First-principles data

## trigonal Sn4Ge2Se3Te3 in P3m1, +6.75% shear strain between [0001] and [11-20]
HSEsol results
remark: doubtful: the gap is so narrow that the bands may be crossed or inverted
theoretical band gap Eg: 0.10 eV

## layered CoLiO2
DFT-LDA results
theoretical band gap Eg: 0.95 eV

## cubic SrZrO3 in Pm-3m
GW (G0W0@PBE) results
theoretical band gap Eg: 4.96 eV

## hexagonal Ga2TeSe in P-6m2
rVV10 results
theoretical band gap Eg: 0.00 eV
experimental value: GaTe0.5Se0.5 (alloy, monoclinic, C2/m): band gap 1.8 eV (nanostructure, photoluminescence)

## tetragonal CaMnAsBi in I4/mmm, +3% biaxial strain in the (001) plane
HSE03 results
remark: doubtful: the step to a band edge, which was taken from another method's bands, may not hold here
theoretical band gap Eg: 0.46 eV

## trigonal GeSiC2 in P3m1, +1.2% biaxial strain in the (11-20) plane
GFN1-xTB (tight binding) results
theoretical band gap Eg: 2.77 eV

## thenardite-type Ag2SO4
r2SCAN meta-GGA results
theoretical band gap Eg: 1.65 eV
experimental value: band gap 3.86 eV (orthorhombic, powder, 300 K, UV-vis-NIR diffuse reflectance)

## hexagonal intermetallic CaGa2 in P63/mmc, at 1 GPa
DFT (PBE) results
theoretical band gap Eg: 0.00 eV

## tetragonal Ag6PAs in P4/mmm
DFT (PBEsol) results
theoretical band gap Eg: 0.00 eV

## orthorhombic YSc2In2N5 (yttrium scandium indium nitride) in Imm2, +1% uniaxial strain along [100]
r2SCAN meta-GGA results
theoretical band gap Eg: 1.39 eV

## trigonal PtS2 (platinum sulfide) in P-3m1, -1.6% biaxial strain in the (0001) plane
PBE+D3(BJ) results
theoretical band gap Eg: 0.15 eV
experimental value: unstrained PtS2 (P-3m1): band gap 0.7 eV (powder, quoted from Hulliger)

## wurtzite SiGe in P63mc, +3.6% biaxial strain in the (0001) plane
GFN1-xTB (tight binding) results
theoretical band gap Eg: 0.25 eV
experimental value: Si0.5Ge0.5 (alloy, amorphous): optical gap 1.43 eV (film, hydrogenated a-Si,Ge:H, about 50 at.% Ge, magnetron sputtered, Tauc plot)

## rhombohedral ScInN2 (scandium indium nitride) in R-3m, +1% biaxial strain in the (0001) plane, other dimensions held
r2SCAN meta-GGA results
theoretical band gap Eg: 1.49 eV

## monoclinic GeAs2S2Te2 in Cm, at 6 GPa
HSEsol results
theoretical band gap Eg: 0.00 eV

## GaAlSb2 in R3m, at 0.5 GPa
HSE06@PBE results
theoretical band gap Eg: 0.72 eV

## tetragonal perovskite TiPbO3, +2% biaxial strain in the (001) plane
DFT (PBE) results
theoretical band gap Eg: 1.89 eV

## cubic NaSrIn3P4 (sodium strontium indium phosphide) in P-43m, +2% biaxial strain in the (001) plane
PBE+D3(BJ) results
theoretical band gap Eg: 0.16 eV

## tetragonal LiAuO (lithium gold oxide) in I4/mmm
HSE06 hybrid DFT results
theoretical band gap Eg: 1.90 eV

## monoclinic ZrTaW2N4 (zirconium tantalum tungsten nitride) in P2/m, at 2.5 GPa
DFT (PBE) results
theoretical band gap Eg: 0.00 eV

## trigonal InBSb2 in P3m1, at 4.5 GPa
r²SCAN+SOC results
theoretical band gap Eg: 0.00 eV

## monoclinic Sn4S2TeSe in Pm, +1.2% biaxial strain in the (001) plane
HSE06@PBE results
remark: doubtful: the step to a band edge, which was taken from another method's bands, may not hold here
theoretical band gap Eg: 1.12 eV

## orthorhombic TiSnS4 (titanium tin sulfide) in Imma, +1% uniaxial strain along [010]
DFT (PBEsol) results
theoretical band gap Eg: 0.00 eV

## In2AlP2As in Cm
DFT-LDA results
theoretical band gap Eg: 1.00 eV

## tetragonal MgSnO2 (magnesium tin oxide) in P4mm
HSE06@PBE results
theoretical band gap Eg: 2.23 eV